Task: estimate the GW (G₀W₀@r²SCAN) result for a neutral Fe-on-Mo antisite in CsFeMo2O8 (space group P-3) (36-atom cell) (remark: not the ground state).
Answer: calculated maximum gap around the Fermi energy 3.133 eV and calculated HOMO-LUMO gap 3.133 eV

Q: What does GW (G₀W₀@r²SCAN) give for triclinic BiSb5SeTe8 (space group P1)?
A: The calculated maximum gap around the Fermi energy is 0.517 eV and the calculated HOMO-LUMO gap is 0.517 eV.

Task: estimate the r²SCAN+D3(BJ)-ATM result for magnesium substituting for aluminum (site 3 of 3) in orthorhombic Al3As3InP (space group Pmm2) (1 in 12).
Answer: calculated maximum gap around the Fermi energy 1.593 eV and calculated HOMO-LUMO gap 0.000 eV

Q: What does rVV10 give for aluminum substituting for hafnium in monoclinic hafnium sulfide HfS3 (space group P21/m) (1 in 8)?
A: The calculated maximum gap around the Fermi energy is 0.762 eV and the calculated HOMO-LUMO gap is 0.080 eV.
In the lab, undoped HfS3 (monoclinic P2_1/m, P21/m) shows a band gap of 2.45 eV (single crystal, UV-VIS absorption).

Task: estimate the HSE06 result for α-SSn.
Answer: calculated maximum gap around the Fermi energy 1.350 eV and calculated HOMO-LUMO gap 1.350 eV
In experiments on SSn (Pnma), the band gap is 1.06 eV (single crystal, 300 K, indirect, XPS and IPES).

Task: estimate the HSE06 result for a neutral missing oxygen atom (next to 3 Mg and 1 Ti) in monoclinic Mg4O8SiTi (space group C2/m) (28-atom cell).
Answer: calculated maximum gap around the Fermi energy 2.783 eV and calculated HOMO-LUMO gap 1.110 eV

Q: What does RS-DDH give for a neutral Al vacancy (site 5 of 6) in Al6P2As3Sb (space group P3m1) (48-atom cell) (remark: doubtful: the moment doesn't fit the electron count, so bands are partly filled on this k-mesh)?
A: The calculated maximum gap around the Fermi energy is 0.617 eV, the calculated HOMO-LUMO gap is 0.000 eV, the total spin magnetic moment of the cell is 2 μ_B and the largest single-site spin moment (m_max) is 0.295 μ_B.

Q: What does HSE06 give for a neutral As vacancy (next to 4 Al) in InAl3As3Sb (space group Pm) (32-atom cell)?
A: The calculated maximum gap around the Fermi energy is 0.348 eV, the calculated HOMO-LUMO gap is 0.164 eV, the total spin magnetic moment of the cell is 1 μ_B and the largest single-site spin moment (m_max) is 0.087 μ_B.

Task: estimate the HSE06 result for Bi substituting for Se (site 3 of 5) in Cd7ZnSe5Te3 (space group P3m1) (1 in 15) (remark: doubtful: the run may have ended in a false, metastable or unconverged electronic or spin state).
Answer: calculated maximum gap around the Fermi energy 0.785 eV, total spin magnetic moment of the cell 0.000 μ_B and largest single-site spin moment (m_max) 0.000 μ_B

Q: What does DD-r²SCANH give for a neutral missing antimony atom (8-fold site) in monoclinic rubidium aluminum antimonide Rb6AlSb3 (space group P21/m) (40-atom cell) (remark: doubtful)?
A: The calculated maximum gap around the Fermi energy is 0.875 eV.

Q: What does r2SCAN give for oxygen substituting for nitrogen (site 2 of 8) in rhombohedral yttrium scandium indium nitride YSc3In4N8 (space group R3m) (4.17% O)?
A: The calculated maximum gap around the Fermi energy is 0.957 eV and the calculated HOMO-LUMO gap is 0.000 eV.

Q: What does HSE06 give for a neutral Ca vacancy (next to 4 Se and 2 Te) in Ca5Se4Te (space group I4/m) (30-atom cell)?
A: The calculated maximum gap around the Fermi energy is 2.882 eV and the calculated HOMO-LUMO gap is 0.000 eV.

Q: What does HSE06 give for Cd6HgS5Se2 (space group R3m)?
A: The calculated maximum gap around the Fermi energy is 1.000 eV and the calculated HOMO-LUMO gap is 1.000 eV.

Task: estimate the HSE06 result for a neutral Cs vacancy in Cs2SrCdCl6 (space group Fm-3m) (30-atom cell).
Answer: calculated maximum gap around the Fermi energy 5.463 eV, calculated HOMO-LUMO gap 0.000 eV, total spin magnetic moment of the cell 0.999 μ_B and largest single-site spin moment (m_max) 0.097 μ_B

Task: estimate the DSH result for a neutral Li vacancy in CsLiMgS2 (space group I-4m2) (25-atom cell).
Answer: calculated maximum gap around the Fermi energy 4.157 eV, calculated HOMO-LUMO gap 1.024 eV, total spin magnetic moment of the cell 1 μ_B and largest single-site spin moment (m_max) 0.192 μ_B

Task: estimate the GW (G₀W₀@r²SCAN) result for Ru substituting for V in TaVO5 (space group Pnma) (1 in 4) (remark: doubtful).
Answer: calculated maximum gap around the Fermi energy 1.097 eV